Computed values

Crystal, Space group, Case, observed, Theory, Remark, Result
palmierite-type strontium orthovanadate, -, biaxially strained by -1.5% in the (10-10) plane, "unstrained Sr3V2O8 (R-3m): optical gap 3.75 eV (powder, diffuse reflectance edge)", GGA-PBEsol, -, theoretical direct band gap 3.834 eV
InGa5BN7, R3m, -, -, HSE06, -, theoretical direct band gap 1.858 eV; m_h* (harmonic average over directions) 0.660 m0
YTlSe3, R3m, -, -, LDA, -, theoretical direct band gap 0.477 eV
ordered AlP0.5Sb0.5, R3m, -, -, WC, -, theoretical direct band gap 0.491 eV
CaLaZnNbO6, P1, -, -, MGGAC, -, theoretical direct band gap 3.801 eV
LuSbI6, C2, biaxially strained by +1% in the (001) plane, -, TPSS, -, theoretical direct band gap 2.657 eV
In4GaSb5, Imm2, -, "Ga0.2In0.8Sb (alloy, F-43m): band gap 0.23 eV (polycrystal, 300 K, electrical and optical)", sX-LDA, doubtful: the gap is so narrow that the bands may be crossed or inverted, theoretical direct band gap 0.016 eV
Pb4MgS5, R-3m, -, -, AK13, -, theoretical direct band gap 1.959 eV
CsRbK4Te2H2, I4/mmm, -4.5% strain applied along the [110] axis, -, HSE06, -, theoretical direct band gap 3.086 eV
CaSnTi2O6, Amm2, -, -, HSE06, -, theoretical direct band gap 2.829 eV
ordered Ge0.3Si0.7, Imm2, -, -, HSE06, -, theoretical direct band gap 0.945 eV; m_h* (harmonic average over directions) 0.194 m0
AgSc2AsSe2, I-4m2, +3% strain applied along the [100] axis, -, HSE06, -, "theoretical direct band gap 2.351 eV; total energy per atom referenced to zero strain 2.719 meV per atom; σ (uniaxial, tension positive) 0.855 GPa"
ordered Ga0.4Al0.6As, R3m, -, -, HSE06, -, theoretical direct band gap 1.984 eV
RbNaAg2Se2, P-3m1, on the lattice of KNaAg2Se2, -, HSE06, -, theoretical direct band gap 1.019 eV
LiYRhSb, F-43m, on the lattice of LiScRhSb, -, optB88-vdW, -, theoretical direct band gap 1.329 eV
Rb2AuBr, R-3m, -, -, HSE06, -, theoretical direct band gap 3.562 eV
cubic perovskite CsMgCl3, Pm-3m, at 4 GPa, CsMgCl3 (P63/mmc) at ambient pressure: band gap 8.5 eV, BLYP, -, theoretical direct band gap 4.518 eV
2H β-gallium(II) selenide, -, initial space group P63/mmc, "smallest direct gap 1.97 eV (powder, diffuse reflectance)", HSE06+D3(BJ), -, theoretical direct band gap 1.889 eV
NaLiSeO4, I-4, -, -, DD-r2SCANH, -, theoretical direct band gap 9.325 eV
3R-MoSe2, R3m, -2.4% uniaxial strain along [0001], unstrained MoSe2 (P63/mmc): smallest direct gap 1.42 eV (bulk), HSE06+D3(BJ), -, theoretical direct band gap 1.882 eV
InAl3P3Sb, P3m1, -, -, sX-LDA, -, theoretical direct band gap 0.798 eV; m_h* (harmonic average over directions) 0.285 m0
Ba2InO3F, P4/nmm, biaxially strained by -1% in the (001) plane, -, v2-sregTM, -, theoretical direct band gap 3.197 eV
SrTa2S5O, Cm, +2% axial strain along [001] at fixed cross-section, -, HSE06, -, theoretical direct band gap 2.122 eV
alpha-germanium monoselenide, -, biaxially strained by -0.5% in the (001) plane, "unstrained GeSe (Pnma): smallest direct gap 1.15 eV (single crystal, room-temperature absorption)", DD-r2SCANH, -, theoretical direct band gap 1.416 eV